First-principles data

When triclinic CoMn<sub>2</sub>NbO<sub>6</sub> (cobalt manganese niobium oxide) [P1] is calculated with r2SCAN, the largest spin moment on one atom is 4.221 μB.
When Cu2FeSiS4 [Pmn21] (spins parallel) is calculated with WC, the largest spin moment on one atom is 3.033 μB. In the lab, Cu2FeSiS4 (Pmn21) shows an ordered moment of 2.9 μB (for Fe, give or take 0.1, at 2 K, by neutron diffraction, on a powder).